Computed values

Calculations on Li₃Tm₂ScSe₆ (C2/m, #12) with HSE (remark: 4f levels left out) yield a calculated least direct gap of 2.90 eV.

Calculations on C₇H₈N₂S (P2₁/c, #14) with r²SCAN+rVV10 yield a calculated least direct gap of 3.59 eV.

Calculations on Cs2RbMn2Cl7 (I4/mmm) with r²SCAN+U+rVV10 yield a calculated least direct gap of 4.82 eV.

With HSE, we obtain for Na₂CaPuBr₈ (P2/m, #10) a calculated least direct gap of 1.37 eV.

With HSE, we obtain for Na₃In₂CrO₆ (C2/m, #12) a calculated least direct gap of 3.83 eV.

With r²SCAN+U, we obtain for Li₂CoMnCl₆ (R3, #146) a calculated least direct gap of 3.02 eV.

With HSE, we obtain for Fr₂UCl₆ (P3̄m1, #164) a calculated least direct gap of 3.28 eV.

Calculations on TbNiNpO₆ (P3̄1c, #163) with HSE (remark: 4f levels left out) yield a calculated least direct gap of 2.54 eV and a calculated band gap with spin-orbit coupling of 2.28 eV.

Calculations on PuGeON (Pmmn) with HSE yield a calculated least direct gap of 1.23 eV.

With HSE, we obtain for Ca₂ScVO₆ (P2₁/c, #14) a calculated least direct gap of 3.11 eV and a calculated band gap with spin-orbit coupling of 3.10 eV.

Calculations on K₂RuO₃(OH)₂ (P2₁2₁2₁, #19) with HSE yield a calculated least direct gap of 3.06 eV.

Calculations on RbNa₂BS₃ (Pmmn, #59) with HSE yield a calculated least direct gap of 3.63 eV and a calculated band gap with spin-orbit coupling of 3.51 eV.

Calculations on SiO₂ (C2/m, #12) with HSE yield a calculated least direct gap of 7.58 eV and a calculated band gap with spin-orbit coupling of 7.52 eV. When SiO2 (P42/mnm) is measured, the optical gap is 8.75 eV (single crystal, 290 K, optical absorption threshold). When SiO2 (quartz, P3121) is measured, the band gap is 9.0 eV (approximate).

With r²SCAN+rVV10, we obtain for C12H8N2O4S3 (P21212) a calculated least direct gap of 2.26 eV.

With HSE, we obtain for NaGdBr₄ (P1̄, #2) a calculated least direct gap of 4.61 eV.

With HSE, we obtain for K₂PtS₂ (Immm, #71) a calculated least direct gap of 3.05 eV, a calculated band gap with spin-orbit coupling of 2.39 eV and a calculated least direct gap with spin-orbit coupling of 2.97 eV.

With HSE, we obtain for AgNiScF6 (P-31c) a calculated least direct gap of 4.99 eV.

Calculations on BePuO₄(OH) (C2/c, #15) with r²SCAN yield a calculated least direct gap of 1.79 eV and a calculated band gap with spin-orbit coupling of 1.41 eV.

With HSE, we obtain for C₁₈H₁₃ClN₂O₂ (P1̄, #2) a calculated least direct gap of 2.58 eV and a calculated band gap with spin-orbit coupling of 2.49 eV.

Calculations on CsHgAl₂I₈ (P3̄, #147) with HSE yield a calculated least direct gap of 0.81 eV and a calculated band gap with spin-orbit coupling of 0.68 eV.

Calculations on NiZr2Se4 (Cm) with HSE yield a calculated least direct gap of 0.45 eV, a calculated band gap with spin-orbit coupling of 0.34 eV and a calculated least direct gap with spin-orbit coupling of 0.40 eV.

With HSE, we obtain for Rb₂Mn₂C₁₂O₁₂·2H₂O (P2₁/c, #14) a calculated least direct gap of 3.39 eV.

Calculations on RbMnScSe₃ (Cmcm, #63) with r²SCAN+rVV10 yield a calculated least direct gap of 1.74 eV.

With HSE, we obtain for NpHI₆ (C2/m, #12) a calculated least direct gap of 0.59 eV.